Computed values

## fcc calcium (Fm-3m, No. 225)
r²SCAN results
density of states within about 0.2 eV of the Fermi level: 1.186 states/eV per atom
mean Fermi velocity: 4.729 10⁵ m/s

## wurtzite zinc sulphide
GGA-PBEsol results
volume: 19 Å³ per atom
lab value: volume 19.81 Å³/atom (diffraction)

## HfZrC2 (P4/mmm)
r²SCAN results
volume: 13 Å³ per atom

## tetragonal scandium aluminum nitride (ScAl2N3) (I-4m2, No. 119)
r²SCAN results
volume: 12 Å³ per atom

## NiAs-type PtSn (P63/mmc, No. 194), -1.2% biaxial strain in the (0001) plane
CHGNet 0.3.0 (machine-learned potential) results
remark: doubtful: it relaxed to a cell whose proportions differ from the given one's by over 8%
volume: 21 Å³ per atom
lab value: unstrained PtSn (P63/mmc): volume 19.91 Å³/atom (diffraction)

## antifluorite Rb2Te (Fm-3m), -1% uniaxial strain along [001]
PET-OMAD-S (machine-learned potential) results
volume: 50 Å³ per atom

## trigonal intermetallic CaAl2Ga2 (P-3m1, No. 164)
PET-OMAD-S (machine-learned potential) results
lowest optical phonon at the zone centre (negative if imaginary): 106.8 cm⁻¹

## rock-salt strontium selenide (Fm-3m, No. 225), +1.5% uniaxial strain along [001]
HSE results
calculated smallest direct gap: 3.675 eV
lab value: unstrained SrSe (NaCl type, Fm-3m): smallest direct gap 4.47 eV (single crystal, 2 K, direct gap at X point)

## YScGaN3 (P3m1)
DFT-LDA results
remark: doubtful: it includes the strain energy of another functional's geometry
formation energy: -1.7 eV per atom

## rhombohedral sodium azide, +3% uniaxial strain along [0001]
r²SCAN results
mean electron effective mass: 1.48 electron masses

## rock-salt gallium telluride
GGA-PBEsol results
volume: 24 Å³ per atom
lab value: GaTe (C2/m): volume 29.94 Å³/atom (diffraction)

## hexagonal intermetallic IrCu (P-6m2, No. 187)
r²SCAN results
elastic constant C13: 154.9 GPa
elastic constant C33: 384.6 GPa
elastic constant C44: 59.91 GPa
Drude plasma energy (mean over directions): 6.097 eV
Drude plasma energy (in the basal plane): 6.856 eV
Drude plasma energy (along c): 4.184 eV

## tetragonal ordered Sc0.75In0.25N (I4/mmm, No. 139)
PET-OMAD-S (machine-learned potential) results
remark: without LO-TO splitting
highest zone-center phonon frequency: 523 cm⁻¹

## rhombohedral MgGeO2 (R-3m, No. 166), on the lattice of MgGeN2
GGA-PBEsol results
calculated smallest direct gap: 1.553 eV

## wurtzite zinc selenide (P63mc, No. 186)
PBE+D3(BJ) results
calculated smallest direct gap: 1.357 eV
lab value: band gap 2.8 eV (wurtzite)

## B1 zirconium carbide, +1.5% biaxial strain in the (001) plane
BLYP results
density of states within about 0.2 eV of the Fermi level: 0.152 states/eV per atom
mean Fermi velocity: 5.471 10⁵ m/s
Drude plasma energy (mean over directions): 3.003 eV
Drude plasma energy (in the basal plane): 3.021 eV
resistivity times mean free path, ρλ (mean over directions): 33.85 10⁻¹⁶ Ω m²
resistivity times mean free path, ρλ (in the basal plane): 33.22 10⁻¹⁶ Ω m²

## orthorhombic Al3NP2 (Imm2, No. 44)
GGA-PBEsol results
remark: doubtful: the gap is so narrow that the bands may be inverted
mean electron effective mass: 0.34 electron masses

## C15 ZrZn2 (Fd-3m, No. 227), -3% uniaxial strain along [001], other dimensions held
r²SCAN results
remark: doubtful
resistivity at 300 K: 86 μΩ cm

## trigonal mercury zinc sulfide (HgZn2S3) (P3m1, No. 156)
GGA-PBEsol results
elastic constant C13: 48.58 GPa
elastic constant C33: 131.6 GPa
elastic constant C44: 23.13 GPa
Poisson's ratio (Hill average): 0.337
longitudinal speed of sound in a polycrystal: 4.325 km/s
transverse speed of sound in a polycrystal: 2.145 km/s

## trigonal ordered Ge0.25Si0.75 (P3m1, No. 156)
r²SCAN results
volume: 21 Å³ per atom

## AlB2-type magnesium diboride (P6/mmm, No. 191)
PET-OMAD-S (machine-learned potential) results
shear modulus (Hill average): 121.8 GPa
Young's modulus (Hill average): 288.7 GPa
elastic constant C11: 442.8 GPa
elastic constant C12: 77.43 GPa
elastic constant C13: 16.32 GPa
elastic constant C33: 305.4 GPa
lab value: shear modulus 115.6 GPa (polycrystal, 295 K, resonant ultrasound spectroscopy), Young's modulus 272.5 GPa (ceramic, resonant ultrasound spectroscopy)

## tetragonal platinum(II) sulfide (P42/mmc, No. 131), at 7.5 GPa
PET-OMAD-S (machine-learned potential) results
remark: without LO-TO splitting
highest zone-center phonon frequency: 496 cm⁻¹

## 4H-gold
r²SCAN results
density of states within about 0.2 eV of the Fermi level: 0.277 states/eV per atom
mean Fermi velocity: 13.97 10⁵ m/s
shear modulus (Hill average): 20.46 GPa
Young's modulus (Hill average): 58.77 GPa
elastic constant C11: 190.5 GPa
elastic constant C12: 147.4 GPa
lab value: Au (Fm-3m): shear modulus 27.5 GPa; Au (fcc, Fm-3m): Young's modulus 80 GPa (298 K)

## bcc potassium, at 3 GPa
GGA-PBEsol results
remark: doubtful
electron-phonon coupling constant λ: 0.034
electrons' mean free path at 300 K: 158.4 nm
lab value: K (Im-3m) at ambient pressure: electron–phonon coupling constant 0.11 (point-contact (transport-like) lambda, free-electron model, point-contact spectroscopy)

## cubic Na3SbSe4 (I-43m), +1.5% biaxial strain in the (001) plane, other dimensions held
GGA-PBEsol results
energy relative to the unstrained cell: 1.072 meV/atom
mean in-plane stress, positive in tension: 0.725 GPa

## D022 NbAl3 (I4/mmm)
GGA-PBEsol results
remark: doubtful
resistivity at 300 K: 21 μΩ cm

## wurtzite boron nitride, -1% biaxial strain in the (10-10) plane
HSE06@PBE results
calculated smallest direct gap: 9.960 eV
lab value: BN (hexagonal layered, P63/mmc): smallest direct gap 6.36 eV (film, 300 K, photocurrent excitation spectroscopy)

## rock-salt NaF (Fm-3m), +2% uniaxial strain along [111], other dimensions held
GW (G₀W₀@PBE) results
calculated band gap: 10.4 eV
lab value: unstrained NaF (Fm-3m): band gap 11.5 eV

## tetragonal yttrium disilicide (I4/mmm, No. 139)
GGA-PBE results
volume: 22 Å³ per atom
lab value: YSi2 (P6/mmm): volume 17.71 Å³/atom (diffraction)

## tetragonal B2AsSb (P-4m2, No. 115), at 4 GPa
PBEsol+D3(BJ) results
volume: 15 Å³ per atom

## cubic intermetallic K2Pt (Fm-3m, No. 225)
HSE06@PBE results
calculated smallest direct gap: 2.614 eV

## tetragonal magnesium zinc sulfide (MgZn2S3) (I-4m2, No. 119)
GGA-PBEsol results
lowest optical phonon at the zone centre (negative if imaginary): 82.66 cm⁻¹
mean lattice thermal conductivity at 300 K: 15.80 W/(m K)
lattice thermal conductivity across the c axis at 300 K: 17.44 W/(m K)
mean lattice thermal conductivity at 300 K with a single isotope of each element: 16.40 W/(m K)